## TiSiSb, (100) film, film thickness ~9 Å, plane indexed on the ordered lattice, Zr replacing the outermost Ti atoms
r2SCAN meta-GGA results
theoretical band gap E_g: 0.00 eV

## CsRb3Li4Si2O8 (P1)
PBE0 results
remark: doubtful: it includes the strain energy of another functional's geometry
enthalpy of mixing ΔH_mix from the P-1 end members Rb2Li2SiO4 and Cs2Li2SiO4: -0.179 meV/atom

## RuRhTe4 (P21/c), neutral Ru vacancy, 24-atom cell
HSE06 hybrid DFT results
density of states within about 0.4 eV of the Fermi energy: 0.340 states/eV per atom

## RbSnTe2S (P-1)
DFT (PBEsol) results
ΔE_f: -0.55 eV atom⁻¹

## Mg2TaPd9 (P4/mmm)
DFT (PBEsol) results
density of states within about 0.4 eV of the Fermi energy: 0.709 states/eV per atom

## MoAl (Fd-3m), (110) surface, 6.5 Å film
r2SCAN meta-GGA results
average distance from each atom to its closest neighbor: 2.611 angstrom
geometric slab thickness excluding atomic radii: 4.546 angstrom
shortest nearest-neighbor distance: 2.574 angstrom

## SnZrNb2S8 (P3m1), copper incorporated on the tin sublattice, 1/4 substitution
r2SCAN+rVV10+SOC results
remark: doubtful: it includes the strain energy of another functional's geometry
substitutional energy: 2.16 eV

## (100)-oriented In4GaN5 surface (Imm2), film 6.9 angstroms in thickness
HSE06 hybrid DFT results
theoretical band gap E_g: 1.49 eV
experiment: Ga0.2In0.8N (alloy, P63mc): band gap = 0.98 eV (film, 10 K, photoluminescence)

## Sc2GaSn3, (001) film, with a thickness of about 8 Å, orientation given in the ordered crystal's own axes
DFT (PBEsol) results
lattice constant a: 4.129 angstrom
average distance from each atom to its closest neighbor: 2.941 angstrom
thickness between the outermost atoms: 5.514 angstrom

## (100)-oriented RbNaO surface (P4/nmm), film 8.1 angstroms in thickness
WC results
theoretical E_g (direct): 0.837 eV

## Na2ScCrSe4 (P2/m)
r2SCAN+rVV10 results
maximum local spin moment: 3.088 μ_B

## A15 V3Ge (Pm-3n), molybdenum incorporated on the germanium sublattice, 1/8 substitution
r2SCAN meta-GGA results
substitutional energy: 1.23 eV